We ran r²SCAN on N substituting for S (site 2 of 4) in a sheet of TaMo3S4Se4 (1 in 12) and found that its unit-cell parameter a is 3.293 Å, its b is 11.35 Å, its vertical distance between the top and bottom atoms is 3.740 Å, its ⟨d<sub>NN</sub>⟩ (dopant site, 3-fold coordination) is 1.980 Å and its relative change in area per atom is -0.873 %.
We ran r²SCAN on indium disilicate (space group Fd-3m) and found that its unit-cell parameter a is 9.432 Å. When In2Si2O7 (Fd-3m) is measured, a = 9.413 Å (powder, X-ray diffraction).
When Co2Sb3 (space group R-3c) is calculated with r²SCAN, the unit-cell parameter a is 6.484 Å and the cell parameter along the c axis is 15.72 Å.
When Te-site P (PTe) in stannite-type Cu2HgSnTe4 (1 out of 16) is calculated with r²SCAN, the unit-cell parameter a is 6.190 Å, the cell parameter along the c axis is 12.34 Å, the ⟨d<sub>NN</sub>⟩ (dopant site, 4-fold coordination) is 2.373 Å and the relative change in mean atomic volume is -2.426 %.